We ran PBEsol on CdZn5O6 (P31m) (same cell size and shape as MgZn5O6) and found that its calculated VBM–CBM gap is 0.45 eV.
When WP2 (C2/m) is calculated with BEEF-vdW, the average volume per atom is 14.8 Å³ per atom. Measurements on WP2 (C2/m) find a volume of 14.60 Å³/atom (diffraction).
We ran HSE06 on beta-Al2TiO5 (Cmcm) and found that its calculated VBM–CBM gap is 4.76 eV.
When IrNiGe (P4/nmm) is calculated with r2SCAN, the ρ_ab (phonon-limited, 300 K) is 75.30 uOhm cm, the phonon-limited resistivity along the c axis at 300 K is 57.75 uOhm cm, the EPC constant λ is 0.742 and the mean free path of electrons at 300 K is 1.707 nm.
We ran PBEsol on GaAl3N3Sb (Cm) and found that its enthalpy of formation is -0.49 eV per atom.
When TiNbGa6 (P4/mmm) is calculated with SevenNet-0 (machine-learned potential), the bulk modulus is 111 GPa.
When Mg3STe2 (P-3m1) (+2% (10-10) biaxial strain) is calculated with DD-r2SCANH, the calculated E_g (direct) is 2.355 eV.
We ran MACE-MPA-0 (machine-learned potential) on RbCd4P2Bi (R-3m) and found that its Voigt–Reuss–Hill shear modulus is 14.61 GPa, its aggregate Young's modulus Y (VRH) is 38.25 GPa, its elastic stiffness c11 is 61.19 GPa, its elastic stiffness c12 is 29.15 GPa, its elastic stiffness c13 is 21.15 GPa and its elastic stiffness c33 is 42.96 GPa.
When In3Al2P3As2 (Imm2) (+1% biaxial strain in the (001) plane) is calculated with r2SCANh, the calculated E_g (direct) is 1.732 eV.
We ran r2SCAN on Y3AgO6 (P2/m) (same cell size and shape as La3AgO6) (remark: without LO-TO splitting) and found that its highest phonon wavenumber at q = 0 (without LO–TO splitting) is 554 cm-1.
When SbInSe2 (R3m) (same cell size and shape as AlInSe2) is calculated with PBEsol, the DOS within ~0.2 eV of E_F is 0.287 states/eV per atom and the ⟨v_F⟩ is 8.175 10⁵ m/s.
When In5Al2P4As3 (R3m) is calculated with PET-OMAD-S+D3(BJ) (machine-learned potential) (remark: without LO-TO splitting), the highest phonon wavenumber at q = 0 (without LO–TO splitting) is 442 cm-1.
When Mn2CoAl (F-43m) (+1.5% (110) biaxial strain) is calculated with rev-vdW-DF2, the calculated VBM–CBM gap is 0.00 eV.
We ran HSE06 on RbKCa2As2 (P4mm) and found that its average volume per atom is 34.5 Å³ per atom.
When Ca2InSn (P4/mmm) is calculated with HSE06 (remark: doubtful), the ⟨v_F⟩ is 7.694 10⁵ m/s.
We ran PBEsol on HfZrGe2 (P4/mmm) and found that its Debye temperature from elastic constants is 297.6 K.